{"formula": "orthorhombic perovskite lanthanum gallium oxide", "case": "point defect Ti_La, 1 out of 8", "experiment": "undoped LaGaO3 (orthorhombic perovskite, Pnma): band gap = 4.4 eV", "xc": "HSE06", "remark": "doubtful", "calculated largest spacing between adjacent energy levels near the Fermi level [eV]": 3.089}
{"formula": "Bi2UO6", "sg": "P-3m1", "case": "(10-10) surface plane, 10.0 Å thick", "xc": "PBEsol", "electron affinity (EA) [eV]": 4.53}
{"formula": "ordered Ta0.25Nb0.75W", "sg": "Pmmm", "case": "point defect Mo_W (next to 8 Nb), doped with 25% molybdenum", "xc": "vdW-DF-cx", "DOS within ~0.4 eV of EF [states/eV per atom]": 0.714}
{"formula": "TaTiGe", "sg": "I4/mmm", "xc": "PBEsol", "wavenumber of the lowest-lying optical phonon at the Brillouin zone centre (negative if imaginary) [cm⁻¹]": 115.6}
{"formula": "SrNi2Ga2", "sg": "P4/nmm", "case": "(100) surface, 8.4 Å film", "xc": "OFR2", "DOS within ~0.2 eV of EF [states/eV per atom]": 0.561}
{"formula": "Bi2AsS", "sg": "R-3m", "case": "(11-20) surface plane, 8.0 Å thick", "xc": "r2SCAN", "DOS within ~0.2 eV of EF [states/eV per atom]": 0.378}
{"formula": "BaBOF3", "sg": "P21/c", "case": "point defect Se_F (site 2 of 3), 1 out of 24", "xc": "PBEsol", "net μ_spin per cell [μ_B]": 1}
{"formula": "Heusler Pd2MgSb", "experiment": "a = 6.452 Å (full Heusler (MnCu2Al type), 300 K, powder XRD)", "xc": "r2SCAN", "length of lattice vector a [Å]": 6.489, "crystallographic density Dx [g cm⁻³]": 8.725, "average distance from each atom to its closest neighbor [Å]": 2.810, "shortest nearest-neighbor distance [Å]": 2.810}